TaNbV2O10 (#6), -1% uniaxial strain along [010] by GGA-PBE -> mean atomic volume 13.3 Å^3/atom
AuC6 (#191), at 9 GPa by GFN1-xTB (tight binding) (remark: doubtful: it relaxed to a cell whose proportions differ from the given one's by over 8%) -> mean atomic volume 11.1 Å^3/atom
Li2RhAl (#216) by r²SCAN -> formation energy per atom -0.49 eV atom⁻¹
wurtzite aluminum nitride (#186) by r²SCAN (remark: without LO-TO splitting) -> top zone-centre optical mode 740 cm^-1 [experiment: AlN (F-43m): highest zone-centre phonon = 646 cm⁻¹ (film, infrared spectroscopic ellipsometry)]
simple cubic bismuth by GGA-PBEsol -> DOS near E_F (about ±0.2 eV) 0.566 states/eV per atom, average v_F 16.36 10⁵ m/s
PdTe2 (P-3m1) by rev-vdW-DF2 -> product of resistivity and electron mean free path in the ab plane 12.41 10⁻¹⁶ Ω m²
CaVAsO6 (Cm), -1% biaxial strain in the (001) plane by r²SCAN (remark: doubtful) -> hole effective mass m_h* harmonically averaged over directions 6.076 m0
half-Heusler copper manganese antimonide by GGA-PBEsol (remark: not the ground state) -> K_0 90 GPa [experiment: bulk modulus = 58.2 GPa (powder, synchrotron XRD in a diamond anvil cell)]
MgCdTe2 (#156) by LDA -> elastic stiffness constant C33 68.54 GPa, elastic stiffness constant C44 10.64 GPa
TaNbC (#164), -1.5% biaxial strain in the (11-20) plane by GGA-PBE -> mean atomic volume 13.8 Å^3/atom
NiMn (#123), on the lattice of NiPt by GGA-PBE -> calculated band gap E_g 0.00 eV [experiment: unstrained NiMn (L1_0, P4/mmm): band gap = 0 eV (a metal, no gap)]
SnMgO2 (#99) by PBE+D3(BJ) -> mean atomic volume 17.1 Å^3/atom
WSeTe (#186) by r2SCAN+rVV10 -> formation energy per atom -0.31 eV atom⁻¹
theta-alumina (#12) by HSE06 -> calculated band gap E_g 6.48 eV [experiment: band gap = 7.4 eV (θ)]
Ca2InTaO6 (#123) by LDA -> calculated band gap E_g 1.16 eV
In2GaAlN4 (#4), +4.5% shear strain between [100] and [010] by GFN1-xTB (tight binding) -> strain-induced change in total energy 2.859 meV per atom, tangential stress 1.375 GPa
CdNiO2 (#166), +2.4% biaxial strain in the (0001) plane by PBE+U -> magnetic moment 0.00 Bohr magnetons per atom
CoPd2Ni3 (#5) by GGA-PBEsol -> lattice parameter a 7.756 Å, b 4.492 Å, c-axis lattice parameter 4.864 Å, calculated density 10.35 g cm⁻³, mean nearest-neighbour (NN) spacing 2.516 Å, conventional unit cell angle β 122.0 deg
Zn3O4 (#227), on the lattice of Ni3O4 by PBE+U -> DOS near E_F (about ±0.4 eV) 0.764 states/eV per atom
Li8HfO6 (#148), on the lattice of Li8CeO6 by GGA-PBEsol -> electron effective mass m* 0.60 m0
Bi8Te9 (R-3m) by PBE+D3(BJ) -> mean atomic volume 33.7 Å^3/atom [experiment: volume = 34.02 Å³/atom (diffraction)]
Pb2TeS (#74) by WC -> mean atomic volume 29.2 Å^3/atom
Na2LiGa3S3Se3 (#159) by SevenNet-l3i5 (machine-learned potential) -> K_0 49 GPa
HgMg5Te6 (#8) by HSE06@PBE -> calculated band gap E_g 2.37 eV
SrPbTi2O6 (Pmm2) by GGA-PBE (remark: doubtful) -> electron effective mass m* 0.93 m0
Li5AgCl6 (#12), +2% biaxial strain in the (010) plane, other dimensions held by PET-OMAD-S+D3(BJ) (machine-learned potential) -> strain-induced change in total energy 3.882 meV per atom, average in-plane normal stress (+ tensile, − compressive) 1.829 GPa
Ga3AlN4 (#160) by GGA-PBE -> mean atomic volume 11.6 Å^3/atom
CsPbBr2Cl (#123), +0.8% biaxial strain in the (100) plane by r²SCAN -> mean atomic volume 40.7 Å^3/atom
In2GaBi3 (#44) by GGA-PBEsol -> Voigt–Reuss–Hill shear modulus 15.60 GPa, Hill-averaged Young's modulus 41.11 GPa, polycrystalline Poisson's ratio ν (Hill average) 0.318, polycrystalline longitudinal sound velocity 2.855 km s⁻¹, speed of sound (shear waves, polycrystal) 1.475 km s⁻¹, θ_D from elastic constants 149.2 K
Sc2Ga2SiO8 (C2/m) by GGA-PBE -> average distance from the Sc site to its 6 nearest neighbors 2.120 Å
W3S4Se2, freestanding sheet by HSE06 (remark: doubtful) -> ionisation energy 6.15 eV
AlBP2 (#156), -1% biaxial strain in the (0001) plane by PET-OMat-S (machine-learned potential) -> mean atomic volume 15.9 Å^3/atom